Simulation summary

4H-silicon carbide (P63mc), (10-10)-oriented surface, 8.0 Å film, hydrogen-capped
functional: PBE+D3(BJ)
ionisation energy: 5.03 eV

ordered Mg0.25Zn0.75O (Amm2)
functional: MACE-MPA-0 (machine-learned potential)
V/N: 12.9 Å³/atom

GeBiSbTe4 (R3m), sheet, 1 layer
functional: vdW-DF-cx
remark: doubtful
conduction band minimum below the vacuum level: 4.76 eV

monoclinic Cr3Te4
functional: HSE
largest atomic spin magnetic moment: 3.537 μ_B
observed: ordered moment = 2.68 μB (monoclinic, single crystal, for Cr, 3 K, field-dependent magnetization M(H))

demicheleite-(Br) (bismuth sulfobromide), lead-for-bismuth substitution, 12.5% Pb
functional: LDA
remark: doubtful
M_tot per cell: 0.001 μ_B
largest atomic spin magnetic moment: 0.000 μ_B

GST124 (GeSb2Te4), sheet
functional: LDA
remark: doubtful
ionisation energy: 5.27 eV

ordered PbBr0.5I1.5 (P3m1), neutral lead vacancy (next to 3 Br and 3 I), 24-atom cell
functional: PBE+D3
calculated largest spacing between adjacent energy levels near the Fermi level: 2.339 eV
calculated E_gap (HOMO-LUMO): 0.000 eV

geversite (platinum diantimonide), lead-for-antimony substitution, 6.25% Pb
functional: GGA-PBEsol
DOS within ~0.4 eV of EF: 0.258 states/eV per atom

Bi3SbTe6 (Pm), sheet, 2 layers
functional: PBE+D3(BJ)
remark: doubtful
ionisation energy: 4.93 eV

Co2PtNi (Pmmm)
functional: SevenNet-0 (machine-learned potential)
B0: 247 GPa

Bi3Sb3Se4Te5 (Cm), sheet, 1 layer
functional: optB88-vdW
remark: doubtful: it includes the strain energy of another functional's geometry
enthalpy of formation: -0.16 eV atom⁻¹

LiB2C4 (Amm2), (010)-oriented surface, 11.8 Å film
functional: PBEsol+D3
remark: doubtful: it includes the strain energy of another functional's geometry
surface energy: 4.07 J m⁻²

Au (Im-3m), (111) surface, 16.2 Å film
functional: GGA-PBE
mean nearest-neighbour (NN) spacing: 2.795 Å
film thickness measured between the outermost atomic centers: 14.81 Å
minimum interatomic distance: 2.729 Å

ordered W0.5Mo0.5Ge0.5Si1.5 (P4mm), niobium-for-molybdenum substitution, 1 in 4
functional: MACE-MPA-0 (machine-learned potential)
substitutional energy: 0.22 eV

CsRbF2 (R-3m), (11-20) surface, 4.2 Å film
functional: GGA-PBE
conduction band minimum below the vacuum level: 0.96 eV

Ti2Te2P, boron-for-phosphorus substitution in a sheet, 25% B
functional: GGA-PBEsol
WF: 4.98 eV

cupric oxide (CuO) (P42/mmc), (101)-oriented surface, 10.1 Å film
functional: GGA-PBEsol
WF: 5.51 eV
observed: CuO (tenorite, C2/c): work function = 5.3 eV

NiCu2 (C2/m), (110) surface, 7.4 Å film
functional: GGA-PBE
surface energy: 1.77 J m⁻²

ThSiO4, (110) film, about 13 Å thick, with Se for the outermost O
functional: r²SCAN
ionisation energy: 5.73 eV

pyrite-type palladium diselenide
functional: WC
DOS within ~0.4 eV of EF: 0.558 states/eV per atom

rock-salt PbTe (Fm-3m), (001) surface, 9.6 Å film
functional: vdW-DF-cx
conduction band minimum below the vacuum level: 3.82 eV
observed: PbTe (Fm-3m): electron affinity = 4.6 eV (photoemission)

NiTe, (10-10) film, about 14 Å thick
functional: GGA-PBEsol
DOS within ~0.2 eV of EF: 0.609 states/eV per atom

Pt3Se4Te2 (P3m1), iodine-for-tellurium substitution (site 1 of 2), 1 in 8
functional: PBE+D3(BJ)
substitutional energy: 0.55 eV

H-lanthanum borate, (010)-oriented surface, 10.3 Å film
functional: GGA-PBE
calculated band gap: 3.86 eV